crystal  symmetry  functional  remark  result  measured
MnIF  P2$_1$/c  HSE06  -  computed minimum direct band gap 4.38 eV; computed E$_g$^SOC 4.24 eV  -
plumbous oxide (PbO)  Cmce  HSE06  -  computed minimum direct band gap 2.80 eV; computed E$_g$^SOC 2.44 eV; computed smallest direct gap including spin–orbit coupling (SOC) 2.68 eV  PbO (P4/nmm): smallest direct gap 2.84 eV (300 K, optical absorption); PbO (tetragonal alpha-PbO, P4/nmm): band gap 1.9 eV (optical measurement)
Mg$_2$Si$_2$AsP$_3$  C2  GW (G0W0@r2SCAN)  -  computed minimum direct band gap 2.28 eV; VBM quasiparticle weight Z 0.77; quasiparticle renormalization factor Z at the CBM 0.79; computed E$_g$^SOC 2.27 eV; computed smallest direct gap including spin–orbit coupling (SOC) 2.27 eV  -
ErAl$_3$C$_3$  P6$_3$/mmc  r2SCAN  4f levels left out  computed minimum direct band gap 1.34 eV  -
C14H11N2NdO11  P-1  HSE06  4f levels left out  computed minimum direct band gap 3.83 eV  -
Cs$_2$RuBr$_5$Cl  I4mm  HSE06  -  computed minimum direct band gap 1.71 eV  -
C$_{12}$H$_{10}$CdN$_6$O$_3$  P$\bar{1}$  HSE06  -  computed minimum direct band gap 4.12 eV; computed E$_g$^SOC 4.03 eV  -
Ba$_2$CaPbF$_8$  I4/mmm  HSE06  -  computed minimum direct band gap 6.85 eV; computed E$_g$^SOC 5.79 eV; computed smallest direct gap including spin–orbit coupling (SOC) 6.31 eV  -
CaVF$_4$  I4$_1$md  HSE06  -  computed minimum direct band gap 3.43 eV  -
CsSBr2  C2  HSE06  -  computed minimum direct band gap 2.91 eV; computed E$_g$^SOC 2.86 eV  -
Fr$_2$NaDyBr$_6$  Fm$\bar{3}$m  r2SCAN+rVV10  4f levels left out  computed minimum direct band gap 4.82 eV; computed E$_g$^SOC 4.66 eV; computed smallest direct gap including spin–orbit coupling (SOC) 4.66 eV  -
MgSn$_4$Te$_5$  R$\bar{3}$m  HSE06  -  computed minimum direct band gap 0.37 eV; computed E$_g$^SOC 0.10 eV; computed smallest direct gap including spin–orbit coupling (SOC) 0.17 eV  -
C$_5$H$_{13}$N$_3$O$_4$S  P$\bar{1}$  HSE06  -  computed minimum direct band gap 4.40 eV; computed E$_g$^SOC 4.20 eV  -
Pa$_2$PuO$_7$  R$\bar{3}$m  HSE06  -  computed minimum direct band gap 3.13 eV  -
trirutile-type lithium hexafluorogermanate  -  HSE06  -  computed minimum direct band gap 8.81 eV; computed E$_g$^SOC 8.81 eV  -
NaNpBr$_4$  Imma  HSE06  -  computed minimum direct band gap 3.13 eV  -